NiHgF3 (space group Pm-3m, No. 221), ferromagnetic / GGA-PBE / density of states within about 0.4 eV of the Fermi energy: 0.404 states/eV per atom / spin polarization P close to the Fermi level: -11.86 % / highest spin magnetic moment among all atomic sites: 1.725 μB
PbSnO2 (space group P4mm, No. 99) / r2SCAN+rVV10 / volume per atom: 18.2 Å³/atom
Li2HN (space group R3m, No. 160) / HSE06@PBE / calculated band gap Eg: 3.97 eV
ordered Hf0.5Ti0.5N (space group P4/mmm, No. 123), under uniaxial strain of -1.6% in the [110] direction / GGA-PBEsol (remark: without LO-TO splitting) / highest Γ-point phonon frequency: 628 cm-1
ordered In0.8Ga0.2As0.4Sb0.6 (space group R3m, No. 160) / GGA-PBEsol / calculated band gap Eg: 0.00 eV
Cr2PBr2I (space group Pmm2, No. 25) / rev-vdW-DF2 / volume per atom: 24.4 Å³/atom
beta-GaS (space group P63/mmc) / GW (G0W0@PBEsol) / calculated lowest direct band-gap energy E_dir: 2.638 eV; vs experiment: smallest direct gap 3.05 eV (hexagonal)
Hf2TiMoSi4 (space group Pm, No. 6) / revPBE / density of states within about 0.2 eV of the Fermi energy: 0.523 states/eV per atom
MgZnF4 (space group Cmmm), -1.5% biaxial strain in the (001) plane / LDA / distance from Mg to its farthest first-shell neighbor: 1.977 Å
WCS (space group C2/m, No. 12), at p = 7.5 GPa / r²SCAN / density of states within about 0.2 eV of the Fermi energy: 0.357 states/eV per atom
bcc Fe (space group Im-3m, No. 229), biaxially strained by +1% in the (001) plane / GGA-PBE / magnetization M: 2.21 μ_B/atom; vs experiment: unstrained Fe (Im-3m): saturation moment per atom 2.217 μB
HfCoNiSi2 (space group Cccm) / GGA-PBEsol / ΔEf: -0.81 eV per atom
ordered ZnS0.5Se0.5 (space group P3m1, No. 156) / PET-OMat-S (machine-learned potential) (remark: without LO-TO splitting) / highest Γ-point phonon frequency: 282 cm-1
Ga2O3 (space group Pbcn) / r²SCAN / volume per atom: 9.5 Å³/atom; vs experiment: Ga2O3 (C2/m): volume 10.44 Å³/atom (273 K, diffraction)
WO3 (space group Pm-3m), -1.5% biaxial strain in the (001) plane / GGA-PBE / strain energy: 13.73 meV per atom / average in-plane stress (tensile positive): -10.60 GPa
CoNi3Si8 (space group Cmmm, No. 65), under uniaxial strain of +3% in the [001] direction, other dimensions fixed / GFN1-xTB (tight binding) / strain energy: 6.348 meV per atom / tension-positive uniaxial stress: 4.070 GPa